First-principles data

DFT-r2SCAN gives MoZn₁₃ (space group C2/m, #12) an average volume per atom of 15.0 Å³ per atom.
r2SCAN+rVV10 gives Na₃ScU₂Te₆ (space group C2/m, #12) an average volume per atom of 31.4 Å³ per atom.
DFT-r2SCAN gives Ca₃Cu₂Zn₂Si₄ (space group Immm, #71) an average volume per atom of 18.7 Å³ per atom.
DFT-r2SCAN gives Ti₅Ta₅Nb₂ (space group P1̄, #2) an average volume per atom of 17.7 Å³ per atom.
r2SCAN+rVV10 predicts that Tl2NdBiS4 (space group P2/m) has an average volume per atom of 27.2 Å³ per atom.
DFT-r2SCAN gives Fe₄PdPt₃ (space group Pmmm, #47) an average volume per atom of 13.9 Å³ per atom.
DFT-r2SCAN predicts that Fe₄AlSi₃ (space group P4/mmm, #123) has an average volume per atom of 10.4 Å³ per atom.
r2SCAN+U+rVV10 gives Na6Mn3Cl14 (space group P3) an average volume per atom of 24.8 Å³ per atom.
r2SCAN+U gives Ag3MnO4 (space group C2/c) an average volume per atom of 14.3 Å³ per atom.
r2SCAN+rVV10 predicts that KPbAsCl₆ (space group P312, #149) has an average volume per atom of 30.5 Å³ per atom.
DFT-r2SCAN predicts that Ti₂Pt₂Au (space group P4/mbm, #127) has an average volume per atom of 16.4 Å³ per atom.
r2SCAN+U predicts that ilmenite-type NiMnO₃ (space group R3̄, #148) has an average volume per atom of 9.5 Å³ per atom.
r2SCAN+rVV10 gives YbMg2Bi2 (space group P-3m1) an average volume per atom of 29.2 Å³ per atom. Experimentally, it has a volume of 29.57 Å³/atom (173 K, diffraction).
DFT-r2SCAN gives RbKTcF₆ (space group P3̄1c, #163) an average volume per atom of 17.6 Å³ per atom.
r2SCAN+rVV10 predicts that CsBiSe2 (space group R-3m) has an average volume per atom of 33.5 Å³ per atom.
DFT-r2SCAN gives SrCdInGa₂ (space group I4̄m2, #119) an average volume per atom of 23.8 Å³ per atom.
r2SCAN+rVV10 predicts that AgAuTe₂ (space group C2/m, #12) has an average volume per atom of 24.9 Å³ per atom.
DFT-r2SCAN predicts that Y₃ZnGe₂ (space group Pnma, #62) has an average volume per atom of 23.2 Å³ per atom.
r2SCAN+rVV10 gives Na2Ga2TeSe3 (space group C2) an average volume per atom of 27.4 Å³ per atom.
DFT-r2SCAN predicts that HfZrPd₂Cu₂In₂ (space group P4̄m2, #115) has an average volume per atom of 17.0 Å³ per atom.
DFT-r2SCAN predicts that Sc₆C₃S (space group P2₁/m, #11) has an average volume per atom of 16.6 Å³ per atom.
DFT-r2SCAN predicts that Mg2AuZn3 (space group R-3m) has an average volume per atom of 16.6 Å³ per atom.
r2SCAN+U gives Cu₂FeOCl₂ (space group Cmc2₁, #36) an average volume per atom of 16.9 Å³ per atom.
r2SCAN+rVV10 gives KI₂Br₆ (space group C2/c, #15) an average volume per atom of 36.8 Å³ per atom.
DFT-r2SCAN gives ScPt₂Sn (space group Pmmn, #59) an average volume per atom of 17.5 Å³ per atom. As measured, ScPt2Sn (Fm-3m) has a volume of 17.28 Å³/atom (diffraction).
DFT-r2SCAN predicts that ZrNi₃Si₂ (space group C2/m, #12) has an average volume per atom of 13.0 Å³ per atom.
r2SCAN+U+rVV10 gives InCrF₆ (space group C2/m, #12) an average volume per atom of 12.5 Å³ per atom.
DFT-r2SCAN gives KBiMo₂O₈ (space group P3̄m1, #164) an average volume per atom of 19.4 Å³ per atom.
DFT-r2SCAN gives Zr₅Al₂Sn (space group I4/mcm, #140) an average volume per atom of 21.5 Å³ per atom.
DFT-r2SCAN gives Zr₆PdIn (space group I4/mmm, #139) an average volume per atom of 21.8 Å³ per atom.
DFT-r2SCAN gives LaFe4Sn6 (space group I-42m) an average volume per atom of 21.1 Å³ per atom.
DFT-r2SCAN gives Sr₂CaRuO₆ (space group P2₁/c, #14) an average volume per atom of 13.6 Å³ per atom.